Computed values

formula  space group  method  remark  result  experimental value
Ta5Mo2  C2/m  r²SCAN  -  elastic constant C11 350 GPa; elastic constant C12 156 GPa; elastic constant C13 163 GPa; elastic constant C22 349 GPa; elastic constant C23 149 GPa; elastic constant C33 349 GPa  -
Sr5Bi2O2  P4/mmm  r2SCAN+rVV10  -  EFG V_zz (O) -1.60 ×10²¹ V/m²; asymmetry parameter η of the O EFG tensor 0.00; O NQCC (absolute value) 0.990 MHz; maximum oxygen nuclear quadrupole resonance (NQR) frequency 0.297 MHz  -
SrCa6Ni2  Immm  r²SCAN  -  Sr 4d projected DOS at the Fermi level (states/eV per Sr atom) 1.35; Ca 3d projected DOS at the Fermi level (states/eV per Ca atom) 0.50; Ni 3d projected DOS at the Fermi level (states/eV per Ni atom) 0.34  -
Sc2C (discandium carbide)  R-3m  r²SCAN  -  Pugh's ductility index (B/G) 1.75; longitudinal sound velocity v_L 6.86 km/s; v_t 3.91 km/s; average elastic wave velocity v_m 4.34 km/s; Debye temperature 496 K; amorphous limit of the lattice thermal conductivity 1.2 W/mK  -
Gd2C2Cl  C2/c  HSE06  -  calculated E_g 0.00 eV  -
LaYPtCu  Amm2  r²SCAN  -  ħω_p (intraband, unscreened) 4.15 eV; lowest bare plasma energy over all polarisations 3.41 eV; lowest-energy plasmon 11.79 eV; plasmonic FOM (−Re ε/Im ε) at 633 nm 0.28; solar absorptance of an opaque sample 42 %; visible light transmission (VLT) through a 10 nm film 40 %  -
CaGdPd4In2  P-6m2  r²SCAN  -  ω_p 4.65 eV; v_F,rms 5.95 ×10⁵ m/s; interconnect figure of merit ρλ 14.6 ×10⁻¹⁶ Ω m²; minimum plasma energy ħω_p 3.59 eV; maximum plasma energy ħω_p 5.10 eV; resistivity–mean free path product along the best axis 12.4 ×10⁻¹⁶ Ω m²  -
Zr6FeZn2  P-62m  r²SCAN  -  incompressibility 98 GPa  -
Nb4MoFe  P4/mmm  r²SCAN  -  density of states at the Fermi energy 0.67 per eV per atom  -
Y2Fe2Al2C  C2/m  r²SCAN  metallic, and in good metals electrons carry most of the heat  Pugh's ductility index (B/G) 1.63; longitudinal sound velocity v_L 5.83 km/s; v_t 3.39 km/s; average elastic wave velocity v_m 3.76 km/s; Debye temperature 432 K; amorphous limit of the lattice thermal conductivity 1.0 W/mK  -
Ca3Ir2C  C2/c  r²SCAN  -  shear modulus 23.9 GPa; Young's modulus (Y) 64.9 GPa; lateral contraction ratio ν 0.36; ρ_calc 6.70 g/cm³; bulk modulus (K) 70.3 GPa; A^U 3.5  -
CaZnSi  P63/mmc  r²SCAN  -  atomic volume 21.0 Å3/atom  -
AgGe2SiP4  Fmm2  r²SCAN  -  density of states at the Fermi energy 0.17 per eV per atom  -
MnF3 (manganese(III) fluoride)  P-1  r2SCAN+U  -  E_f -2.77 eV/atom  MnF3 (C2/c): formation enthalpy = -2.78 eV/atom (298 K, mass spectrometry and calorimetry)
ZnSeO3 (zinc selenite)  C2/m  r2SCAN+rVV10  -  atomic volume 13.6 Å3/atom  ZnSeO3 (Pbca): volume = 13.40 Å³/atom (diffraction)
Ti2Rh  I4/mmm  r²SCAN  -  volume-normalized absorption cross section of a small nanosphere in water (400–700 nm) 12 μm²/μm³; volume-normalized absorption cross section of a small nanosphere in water (700–1350 nm) 3.8 μm²/μm³  -
CsTlY2S4  P-6m2  r2SCAN+rVV10  -  atomic volume 27.1 Å3/atom  -
La2Pd5Ge2  P4/mmm  r²SCAN  -  average Bader charge of La 1.58 e; average Bader charge of Pd -0.57 e; average Bader charge of Ge -0.15 e  -
Sc5Si2S2  Cmce  r²SCAN  -  elastic constant C44 57.7 GPa; elastic constant C55 53.5 GPa; elastic constant C66 28.8 GPa  -
Y4GePS2  P2/m  r²SCAN  -  barycentre of the filled part of the P 3p band referenced to the Fermi energy -3.19 eV; electron occupation of the 3p subshell per sulfur atom 4.7; barycentre of the filled part of the S 3p band referenced to the Fermi energy -4.96 eV  -
Hf4O  Fdd2  r²SCAN  -  volume-normalized absorption cross section of a small nanosphere in water (400–700 nm) 14 μm²/μm³; volume-normalized absorption cross section of a small nanosphere in water (700–1350 nm) 4.5 μm²/μm³  -
AcPtPuO6  P-31c  r2SCAN shifted to the HSE06 gap  -  n(0) 2.20; ion-clamped dielectric constant 4.84; index of refraction at 589 nm 2.30; double refraction at long wavelengths 0.156; optical birefringence at 589 nm 0.199; direct optical absorption onset E_onset at 1 μm⁻¹ 2.67 eV  -
MgZrAu2Zn2  P-3m1  r²SCAN  -  calculated E_g 0.00 eV  -
CuCr2PaO8  I-4m2  r2SCAN+U  -  density of states effective mass for electrons 2.0 m_0; effective conduction band density of states (300 K) 7e+19 cm^-3; E(next same-spin CB) − E(lowest CB) 0.10 eV; hole effective mass m_p* 11 m_0; hole density-of-states effective mass 6.5 m_0; effective valence band density of states (300 K) 4.2e+20 cm^-3  -